Computed values

La2OSeF2 (space group R-3m) by r2SCAN -> theoretical lowest direct bandgap 3.20 eV
calcite-type AlBO3 (space group R-3c) by r2SCAN -> pressure coefficient dω/dp of the highest optical phonon 3.8 cm-1/GPa, mode Grüneisen parameter of the highest-frequency phonon 0.66, minimum phonon Gruneisen parameter with a low-frequency cutoff of 50 cm-1 -0.08, elastic bulk modulus 221 GPa; vs experiment: bulk modulus = 207.2 GPa (synchrotron powder XRD in a diamond anvil cell at room temperature)
Ca3Ge3Mo2O12 (space group Ia-3d) by r²SCAN+U -> Ca-projected ⟨ω_ph⟩ 212 cm-1, Ge-projected ⟨ω_ph⟩ 300 cm-1, Mo-projected ⟨ω_ph⟩ 233 cm-1, O-projected ⟨ω_ph⟩ 459 cm-1
GdOBr (space group P4/nmm) by r²SCAN+rVV10 -> r.m.s. amplitude of thermal vibration of Gd along the c-axis at T = 298 K 0.101 Å, square root of the mean-square displacement (MSD) of Gd along an axis normal to c at 298 K 0.071 Å, r.m.s. amplitude of thermal vibration of O along the c-axis at T = 298 K 0.110 Å, square root of the mean-square displacement (MSD) of O along an axis normal to c at 298 K 0.073 Å, r.m.s. amplitude of thermal vibration of Br along the c-axis at T = 298 K 0.108 Å, square root of the mean-square displacement (MSD) of Br along an axis normal to c at 298 K 0.112 Å
ordered HfSe0.5S1.5 (space group P-3m1) by r²SCAN+rVV10 -> ω_max 334 cm-1, arithmetic mean of the phonon frequencies 195 cm-1, Debye temperature from the first moment of the phonon density of states 374 K, largest phonon band gap 12 cm-1, zero-point energy correction 36.3 meV/atom, specific heat c_v at 298 K 0.258 J/g·K
AgYP2S6 (space group P-31c) by r²SCAN+rVV10 -> Ag-projected ⟨ω_ph⟩ 40 cm-1, Y-projected ⟨ω_ph⟩ 142 cm-1, P-projected ⟨ω_ph⟩ 408 cm-1, S-projected ⟨ω_ph⟩ 244 cm-1
InBiBa2S5 (space group Cmc21), for T = 600 K by r²SCAN+rVV10 -> lattice thermal conductivity along the a axis 1.4 W/(m·K), lattice thermal conductivity along the b axis 0.60 W/(m·K), LTC along the c-axis 0.65 W/(m·K)
Ag2SrO4 (space group I41/a), CB electrons by r²SCAN + SOC (remark: The undoped crystal's own electrons and holes change the coefficient by 10 μV/K or more up to 10¹⁸ per cm³ at 900 K, and the second set's often at heavier doping and lower temperature too. Those values hang on the gap, and on giving electrons and holes the same relaxation time. r2SCAN usually makes a gap too narrow. HSE06 gives these bands a gap of 2.47 eV) -> Seebeck coefficient at 300 K and a carrier concentration of 1e+18 cm⁻³ -655 μV/K, Seebeck coefficient at 300 K and a carrier concentration of 1e+19 cm⁻³ -457 μV/K, Seebeck coefficient at 300 K and a carrier concentration of 1e+20 cm⁻³ -260 μV/K, Seebeck coefficient at 300 K and a carrier concentration of 1e+21 cm⁻³ -85 μV/K
Ca2InRuO6 (space group P21/c) by r2SCAN -> rms vibrational amplitude of calcium along a single axis at T = 298 K 0.084 Å, rms vibrational amplitude of indium along a single axis at T = 298 K 0.063 Å, rms vibrational amplitude of ruthenium along a single axis at T = 298 K 0.054 Å, rms vibrational amplitude of oxygen along a single axis at T = 298 K 0.084 Å
Y2SrO4 (space group Fd-3m) by r2SCAN -> theoretical bandgap energy 4.3 eV; vs experiment: Y2SrO4 (Pnma): band gap = 6.1 eV (vacuum-ultraviolet reflectance)
ordered MgSnAs1.5P0.5 (space group C2), p-type transport by r²SCAN + SOC -> Seebeck coefficient at 600 K and a carrier concentration of 1e+18 cm⁻³ 600 μV/K, Seebeck coefficient at 600 K and a carrier concentration of 1e+19 cm⁻³ 405 μV/K, Seebeck coefficient at 600 K and a carrier concentration of 1e+20 cm⁻³ 228 μV/K, Seebeck coefficient at 600 K and a carrier concentration of 1e+21 cm⁻³ 100 μV/K
NbP2O7 (space group P21) by r2SCAN (remark: without LO-TO splitting) -> maximum zone-center phonon frequency (no LO-TO splitting) 1238 cm-1
2H-InCuO2 by r²SCAN + SOC (remark: The undoped crystal's own electrons and holes change the coefficient by 10 μV/K or more up to 10¹⁹ per cm³ at 600 K and up to 10²⁰ at 900 K, and the second set's often at heavier doping and lower temperature too. Those values, of which some even have their sign reversed, hang on the gap, and on giving electrons and holes the same relaxation time. r2SCAN usually makes a gap too narrow. HSE06 gives these bands a gap of 1.68 eV) -> Seebeck coefficient at zero doping and T = 600 K -336 μV/K, Seebeck coefficient at zero doping and T = 900 K -221 μV/K
TiFeIrAl (space group F-43m) by r2SCAN -> rms vibrational amplitude of titanium along a single axis at T = 298 K 0.054 Å, rms vibrational amplitude of iron along a single axis at T = 298 K 0.056 Å, rms vibrational amplitude of iridium along a single axis at T = 298 K 0.049 Å, rms vibrational amplitude of aluminum along a single axis at T = 298 K 0.061 Å
RhLaSi2 (space group Cmcm) by r2SCAN -> rms displacement of Si along the a axis at 298 K 0.102 Å, rms vibrational amplitude of Si in the b direction at 298 K 0.079 Å, r.m.s. amplitude of thermal vibration of Si along the c-axis at T = 298 K 0.090 Å
UCaKCl6 (space group P-31c) by r²SCAN+U -> r.m.s. amplitude of thermal vibration of K along the c-axis at T = 298 K 0.179 Å, square root of the mean-square displacement (MSD) of K along an axis normal to c at 298 K 0.193 Å, r.m.s. amplitude of thermal vibration of Ca along the c-axis at T = 298 K 0.205 Å, square root of the mean-square displacement (MSD) of Ca along an axis normal to c at 298 K 0.154 Å, r.m.s. amplitude of thermal vibration of U along the c-axis at T = 298 K 0.201 Å, square root of the mean-square displacement (MSD) of U along an axis normal to c at 298 K 0.150 Å
K3VO8C (space group Cm) by r2SCAN -> strongest IR peak position 1580 cm-1, integrated intensity of the strongest infrared absorption band 1468 km/mol, total infrared intensity 4697 km/mol, highest longitudinal-optic (LO) polar mode frequency 1628 cm-1
wurtzite CdS (space group P63mc), holes by PBEsol on HSE06 bands + SOC -> drift mobility μ_d at T = 300 K 28 cm² V⁻¹ s⁻¹, μ_w (300 K) 45 cm² V⁻¹ s⁻¹, D(300 K) 0.72 cm²/s, momentum scattering time (300 K) 20 fs, relative contribution of the acoustic branches to electrical resistivity (nearest 5%) 10, transport effective mass at 300 K 1.3 m_e
Li2VO6P (space group Pna21) by r2SCAN (remark: signs depend on the cell's orientation) -> piezoelectric coefficient d15 1.5 pC/N, piezoelectric coefficient d24 10.6 pC/N, piezoelectric coefficient d31 1.1 pC/N, piezoelectric coefficient d32 2.0 pC/N, piezoelectric coefficient d33 -0.5 pC/N
Rb3TaO8 (space group I-42m), for T = 300 K by r2SCAN -> κ_L along a in a single 100 nm grain 0.73 W/(m·K), κ_L along b in a single 100 nm grain 0.73 W/(m·K), κ_L along c in a single 100 nm grain 0.66 W/(m·K)
AuBaSeF (space group Cmme), CB electrons by HSE06 + SOC -> maximum power factor per unit relaxation time (PF/τ) at 300 K 5.5 ×10¹⁰ W/(m K² s), maximum power factor per unit relaxation time (PF/τ) at 600 K 17 ×10¹⁰ W/(m K² s), maximum power factor per unit relaxation time (PF/τ) at 900 K 28 ×10¹⁰ W/(m K² s)
Co2P2O7 (space group P21/c) by r²SCAN+U -> heat of formation -2.1 eV atom⁻¹
Mn2SnS4 (space group Cmmm) by r2SCAN -> specific heat c_v at 298 K 0.452 J/g·K
YLiSiO4 (space group Pnma) by r2SCAN (remark: has imaginary modes; without LO-TO splitting) -> maximum zone-center phonon frequency (no LO-TO splitting) 1040 cm-1
Re2SbO6 (space group C2/c), CB electrons by HSE06 + SOC -> maximum power factor per unit relaxation time (PF/τ) at 300 K 0.21 ×10¹⁰ W/(m K² s), maximum power factor per unit relaxation time (PF/τ) at 600 K 0.50 ×10¹⁰ W/(m K² s), maximum power factor per unit relaxation time (PF/τ) at 900 K 0.32 ×10¹⁰ W/(m K² s)
Ba2NBr (space group R-3m) by r²SCAN + SOC (remark: The undoped crystal's own electrons and holes change the coefficient by 10 μV/K or more up to 10¹⁸ per cm³ at 900 K, and the second set's often at heavier doping and lower temperature too. Those values hang on the gap, and on giving electrons and holes the same relaxation time. r2SCAN usually makes a gap too narrow. HSE06 gives these bands a gap of 1.90 eV) -> Seebeck coefficient at zero doping and T = 900 K -559 μV/K
LiSi (space group I41/a) by HSE06 + SOC -> Seebeck coefficient at zero doping and T = 300 K -79 μV/K, Seebeck coefficient at zero doping and T = 600 K -57 μV/K, Seebeck coefficient at zero doping and T = 900 K -37 μV/K
SrGeF (space group R-3m) by r2SCAN (remark: without LO-TO splitting) -> maximum zone-center phonon frequency (no LO-TO splitting) 281 cm-1
ScCu2YO2Se2 (space group P4mm) by r²SCAN + SOC (remark: The undoped crystal's own electrons and holes change the coefficient by 10 μV/K or more up to 10¹⁸ per cm³ at 900 K, and the second set's often at heavier doping and lower temperature too. Those values hang on the gap, and on giving electrons and holes the same relaxation time. r2SCAN usually makes a gap too narrow. HSE06 gives these bands a gap of 2.10 eV) -> intrinsic carrier conc. (T = 600 K) 5.2e+14 per cm³, intrinsic carrier conc. (T = 900 K) 7.9e+16 per cm³
SrBi2B4O10 (space group P-1), holes by r²SCAN + SOC -> Seebeck coefficient at 300 K and a carrier concentration of 1e+18 cm⁻³ 706 μV/K, Seebeck coefficient at 300 K and a carrier concentration of 1e+19 cm⁻³ 507 μV/K, Seebeck coefficient at 300 K and a carrier concentration of 1e+20 cm⁻³ 309 μV/K, Seebeck coefficient at 300 K and a carrier concentration of 1e+21 cm⁻³ 107 μV/K
chalcopyrite-type BeSiP2 by r2SCAN -> nearest-neighbour bond length d(Be–P) 2.17 Å, nearest-neighbour bond length d(Si–P) 2.25 Å
C6H8N2 (space group P21/c) by r²SCAN+rVV10 -> phonon free energy F_ph(50 K) 226 meV/atom, phonon free energy F_ph(100 K) 225 meV/atom, phonon free energy F_ph(200 K) 220 meV/atom, phonon free energy F_ph(298 K) 211 meV/atom, phonon free energy F_ph(600 K) 169 meV/atom, phonon free energy F_ph(1000 K) 78 meV/atom